tetragonal HfAl2SrO6 (P4/mmm), at the lattice parameters of BaAl2HfO6 by LDA → calculated smallest direct gap 2.571 eV
orthorhombic Ga2PAs (Pmn21) by r2SCAN → calculated smallest direct gap 1.580 eV [experimental value: GaP0.5As0.5 (alloy, F-43m): smallest direct gap = 2.04 eV (polycrystal, 1e+17 carriers per cm³, 300 K, electroreflectance)]
orthorhombic Hf2LaNaSe6 (Amm2) by PBE0@PBE → calculated smallest direct gap 2.383 eV
rock salt gallium mononitride by PBE → calculated smallest direct gap 2.232 eV [experimental value: GaN (P63mc): band gap = 3.34 eV]
Mg2AsI (R3m), +3% biaxial strain in the (0001) plane, other dimensions held by HSE06@PBE → calculated smallest direct gap 1.400 eV
Cu2InAlO4 (P-3m1) by GW (G₀W₀@PBEsol) → calculated smallest direct gap 2.352 eV
W2Mo2S5Se3 (Pm), -1.2% uniaxial strain along [100] by LDA → calculated smallest direct gap 1.209 eV
tetragonal AlScLa2O6 (P4/mmm) by HSEsol → calculated smallest direct gap 4.264 eV
TiSSe, sheet, +2.4% in-plane uniaxial strain perpendicular to the shortest lattice vector by GFN1-xTB (tight binding) → calculated smallest direct gap 0.183 eV
hexagonal Ga2SeS (P-6m2) by HSE06@PBE → calculated smallest direct gap 1.762 eV
wurtzite lithium iodide by PBE → calculated smallest direct gap 4.382 eV [experimental value: LiI (P63mc): optical gap = 6.12 eV (film, exciton spectrum)]
rhombohedral WSTe (R3m), at 4 GPa by GW (G₀W₀@PBEsol) → calculated smallest direct gap 1.639 eV
orthorhombic magnesium germanium nitride by HSE06@PBE → calculated smallest direct gap 4.092 eV [experimental value: MgGeN2 (Pna21): band gap = 4.28 eV (film, optical transmittance)]
Ba2TiSnO6 (P4/mmm) by LDA → calculated smallest direct gap 2.076 eV
InGa4AlN6 (Cm) by r2SCAN → calculated smallest direct gap 2.113 eV
orthorhombic Al5P4As (Imm2), -3% [100] uniaxial strain by HSE06@PBE → calculated smallest direct gap 1.903 eV
Pb4Sn2Sb2O13 (Imm2) by HSE06 → calculated smallest direct gap 2.883 eV
ilmenite cadmium metastannate (R-3) by PBE0@PBE → calculated smallest direct gap 3.468 eV [experimental value: band gap = 3.07 eV (ilmenite)]
monoclinic Ge4SSe3 (Pm), under uniaxial strain of +1% in the [010] direction, other dimensions fixed by HSE06@PBE → calculated smallest direct gap 1.558 eV
tetragonal calcium metatantalate (P42/mnm), biaxially strained by +1.6% in the (100) plane by PBE → calculated smallest direct gap 2.568 eV
orthorhombic MoWO6 (Pmm2) by MS2 → calculated smallest direct gap 0.845 eV
monoclinic Al2In2S5O (C2), +1% [100] uniaxial strain by PBEsol → calculated smallest direct gap 0.717 eV
trigonal GaSc2Y3N6 (P3m1) by HSE06 → calculated smallest direct gap 1.915 eV
Sc2Ga2Al3N7 (Cm) by HSE06 → calculated smallest direct gap 3.865 eV